Computed values

At the PET-MAD-S 1.6 (machine-learned potential) level, Bi (bismuth) (Im-3m) shows a V/N of 31.0 Å3/atom. In the lab, Bi (R-3m) shows a volume of 34.99 Å³/atom (4 K, diffraction). According to r2SCAN+D3(BJ), MoNbSe₈W₂ (Pmm2) (-1.5% biaxial strain in the (010) plane) has a strain energy of 6.947 meV atom⁻¹ and a half-trace of the in-plane stress tensor (compression negative) of -3.629 GPa. According to rev-vdW-DF2, S₄TaW (P-6m2) (on the lattice of WReS4) has an average DOS within approximately ±0.2 eV of the Fermi level of 0.389 states/eV per atom. At the r2SCAN+rVV10 level, CdSSeSn (Amm2) (at 6 GPa) shows a computed band gap Eg of 0.00 eV. According to PW91, LuMn₂O₆Sc (P-3m1) has an average DOS within approximately ±0.2 eV of the Fermi level of 0.130 states/eV per atom, a spin polarization near the Fermi level of -21.50 % and a maximum site-projected spin moment of 3.231 μ_B. At the MACE-MPA-0 (machine-learned potential) level, PtW₃ (Pm-3m) shows a shear modulus (VRH average) of 92.53 GPa, a VRH-averaged elastic modulus E of 252.2 GPa, a c11 of 406.0 GPa, a c12 of 256.6 GPa, a c44 of 106.8 GPa and a νH of 0.363. According to PBE+D3(BJ), ordered In₀.₂₅Ga₀.₅Al₀.₂₅As (P-4m2) (-3.6% uniaxial strain along [100]) (remark: without LO-TO splitting) has an ω_max(Γ) of 382 cm⁻¹. According to MACE-MPA-0 (machine-learned potential), Cd₃HgMg₂Te₆ (Cm) (+2% biaxial strain in the (100) plane) has a V/N of 36.6 Å3/atom. At the GGA-PBEsol level, TaN (tantalum nitride) (P6₃/mmc) (on the lattice of ZrN) shows an average DOS within approximately ±0.2 eV of the Fermi level of 0.282 states/eV per atom. At the HSE level, PbSSeZn (P3m1) shows a computed lowest direct band-gap energy E_dir of 2.258 eV. According to SevenNet-l3i5 (machine-learned potential), perovskite lanthanum lutetium oxide (+3% uniaxial strain along [010]) has a strain energy of 5.737 meV atom⁻¹ and a uniaxial normal stress (compression negative) of 4.029 GPa. According to PBE+D3(BJ), MgCdZn2S4 (P3m1) has a harmonic average of the effective mass of holes over crystal directions of 0.544 m_e. According to SevenNet-l3i5 (machine-learned potential), Pt2Pd2GeNi (Pmmm) has a V/N of 16.6 Å3/atom. At the GGA-PBE level, marcasite iron disulfide (+3% biaxial strain in the (001) plane, other dimensions held) (remark: doubtful) shows a harmonic average of the effective mass of holes over crystal directions of 1.250 m_e. According to LDA, C₈HfSi₇ (P3m1) has a V/N of 10.8 Å3/atom. At the HSE06@PBE level, Rb2ClBr (P4/mmm) (+3% biaxial strain in the (001) plane, other dimensions held) shows a computed lowest direct band-gap energy E_dir of 5.152 eV. According to MACE-MPA-0 (machine-learned potential), Pb₂SnTi₁₂Tl (P-6m2) has a heat of formation of -0.11 eV per atom. According to LDA, NiRu₃ (Immm) (at 4.5 GPa) has an average DOS within approximately ±0.2 eV of the Fermi level of 1.091 states/eV per atom and an average vF of 3.526 10⁵ m/s. At the PBE+D3(BJ) level, ordered CsAuBr₁.₅Cl₁.₅ (Fmm2) shows a heat of formation of -1.12 eV per atom. According to PET-OMat-S (machine-learned potential), Zr2VCN2 (P-3m1) has a heat of formation of -1.20 eV per atom. At the GGA-PBE level, CuGeP₂ (I-42d) shows a heat of formation of -0.06 eV per atom. At the GGA-PBEsol level, Sb₂O₅ (antimony pentoxide) (P2₁/c) (-0.8% biaxial strain in the (100) plane) (remark: doubtful: this method may have relaxed the cell to another structure than the given one) shows an average electron effective mass of 0.20 m_e. According to revPBE, Hf₂MoTi (Fm-3m) (remark: doubtful) has a V/N of 19.3 Å3/atom. At the GGA-PBE level, a two-dimensional crystal of BiClFe₂ shows an average DOS within approximately ±0.2 eV of the Fermi level of 0.450 states/eV per atom, a spin polarization near the Fermi level of 18.13 % and a maximum site-projected spin moment of 2.457 μ_B. According to revPBE, Tl (thallium) (Im-3m) has a computed band gap Eg of 0.00 eV. In experiments on Tl (P63/mmc), the band gap is 0 eV (a metal, no gap). According to GGA-PBE, ordered PbZr₀.₅Hf₀.₅O₃ (P4/mmm) (remark: doubtful) has an average electron effective mass of 0.28 m_e. According to HSE06@PBE, Ba₃P₂TeZn (P4/mmm) has a computed band gap Eg of 0.89 eV. At the GGA-PBEsol level, Cu₂Ru (Fm-3m) (on the lattice of CoCu2) (remark: doubtful) shows an average DOS within approximately ±0.2 eV of the Fermi level of 0.743 states/eV per atom and a spin polarization near the Fermi level of -21.88 %. According to GGA-PBEsol, Cu₂O₄Zn (I4₁/a) (+1% biaxial strain in the (110) plane) has a cell parameter along the c axis of 8.140 Å, a mass density of 5.949 g cm⁻³, an average nearest-neighbor distance ⟨dNN⟩ of 1.869 Å, a distance from copper to the closest atom in its first coordination shell of 1.846 Å, a longest Cu bond length in the first coordination shell of 1.863 Å and a relative change in the (110) interplanar spacing of -1.504 %. According to GGA-PBEsol, AgIr₃Ni₂ (P3m1) (on the lattice of RuIr3Ni2) (remark: doubtful: the run may have ended in a false, metastable or unconverged electronic or spin state) has an average DOS within approximately ±0.2 eV of the Fermi level of 1.332 states/eV per atom, a maximum site-projected spin moment of 0.020 μ_B and a spin polarization near the Fermi level of 2.24 %. According to GGA-PBEsol, Ca₂NbO₆Sn (I4/m) (at 7.5 GPa) has an average DOS within approximately ±0.2 eV of the Fermi level of 0.722 states/eV per atom. At the WC level, AlO₆ScY₂ (P-6m2) (at 3 GPa) shows a harmonic average of the effective mass of holes over crystal directions of 1.399 m_e.